Simulation summary

* CO2 (space group Pnma), at 1.5 GPa: r²SCAN+D3(BJ) volume 12.3 Å³/atom; vs experiment: CO2 (Pa-3) at ambient pressure: volume = 14.82 Å³/atom (150 K, diffraction)
* Hg2Zn2S3Te (space group R3m, No. 160), -0.5% (11-20) biaxial strain: r²SCAN theoretical band gap 0.00 eV
* Hf3PdCoAgAl3 (space group P-6, No. 174): BEEF-vdW density of states within about 0.2 eV of the Fermi level 0.500 states/eV per atom
* HfFeGe (hafnium iron germanide) (space group P6_3/mmc, No. 194): GGA-PBEsol energy of formation -0.48 eV/atom
* Ag2CuAu9 intermetallic (space group C2/m, No. 12): r²SCAN lattice constant a 14.04 Å, lattice constant b 5.814 Å, lattice constant c 5.009 Å, density 16.67 g/cm³, mean distance to the nearest neighbour 2.840 Å, β of the conventional cell 90.31 °
* IrNi6AgAl8 (space group Cmmm): PET-OMat-S (machine-learned potential) shear modulus (Hill average) 65.09 GPa, Young's modulus (Hill average) 171.4 GPa, Poisson's ratio (Hill average) 0.317, longitudinal speed of sound in a polycrystal 5.861 km/s, transverse speed of sound in a polycrystal 3.036 km/s, elastic Debye temperature 433.0 K
* HfZrTa4Mo2C6 (space group Pm, No. 6), +1.5% (010) biaxial strain: HSE volume 12.6 Å³/atom
* Mg3MnO4 (magnesium manganese oxide) (space group Pmmm, No. 47), -1.6% (010) biaxial strain: DFT-LDA net moment 0.00 μB/atom
* Ni5Co2Sn intermetallic (space group I4/mmm, No. 139), under an applied pressure of 5 GPa: HSE (remark: doubtful) volume 11.7 Å³/atom
* KAlSe2 (potassium aluminum selenide) (space group I4/mcm, No. 140), +2.4% (001) biaxial strain: GGA-PBEsol volume 26.5 Å³/atom
* CaMgCo2Si2 (space group P-3m1), at 6 GPa: GGA-PBEsol volume 14.8 Å³/atom
* α2-trititanium aluminide, -1.2% (10-10) biaxial strain: r²SCAN-L volume 16.2 Å³/atom; vs experiment: unstrained Ti3Al (P63/mmc): volume = 16.72 Å³/atom (300 K, diffraction)